First-principles data

HSE06 run on Ge3TeSe2 (C2/m) finished: calculated bandgap = 0.11 eV
rev-vdW-DF2 run on cesium silver antimony chloride double perovskite finished: V/N = 30.4 Å³/atom [experimental value: volume = 30.32 Å³/atom (213 K, diffraction)]
r²SCAN, harmonic run on Sr2CuO2Cl (R-3m), element: Cu finished: min ω_opt(Γ) (r2SCAN, < 0 if imaginary) = 59 1/cm, maximum Γ-point phonon frequency ω_max (r²SCAN, no non-analytic term correction) = 648 1/cm, min. cell-doubling phonon freq. (r2SCAN, imaginary as negative) = 34 1/cm, most negative vibrational frequency with the r2SCAN meta-GGA (0 if all frequencies are real) = 0 1/cm, r²SCAN maximum phonon frequency ω_max = 694 1/cm, mean vibrational frequency from the r²SCAN functional = 229 1/cm
r2SCAN run on La2Zn17 (R-3m) finished: electron–phonon coupling constant times mean square phonon energy = 64.9 meV², r2SCAN logarithmically averaged phonon energy ħω_log, with the spin-orbit coupling correction if any = 13.7 meV
r2SCAN run on TiCuSiAs (P4/nmm) finished: V/N = 14.6 Å³/atom
ensemble Monte Carlo (on r²SCAN's valleys corrected by HSE06) run on Zn4TeSe3 (I-42m), bands: hse06, direction: fastest, kelvin: 300, field: 100, length: 50 finished: average electron transit velocity for the first 50 nm traveled in a 100 kV/cm field = 3.47 10⁷ cm/s, electron mobility parallel to the electric field (Monte Carlo) = 950 cm²/Vs
HSE06 run on rhombohedral perovskite barium cerate finished: calculated minimum direct band gap = 4.15 eV [experimental value: BaCeO3 (Pnma): band gap = 4.1 eV (optical absorption)]
r2SCAN run on perovskite calcium tin oxide finished: energy of the next band above the CBM at the same k-point, relative to the CBM = 2.65 eV, minimum VB1–VB2 splitting over states near the VBM = 0.00 eV, minimum eigenvalue of the hole effective-mass tensor = 2.99 mₑ, largest principal effective mass of holes = 5.17 mₑ, absolute VBM offset between spin channels = 0.00 eV, splitting between the top two valence bands at the VBM = 0.00 eV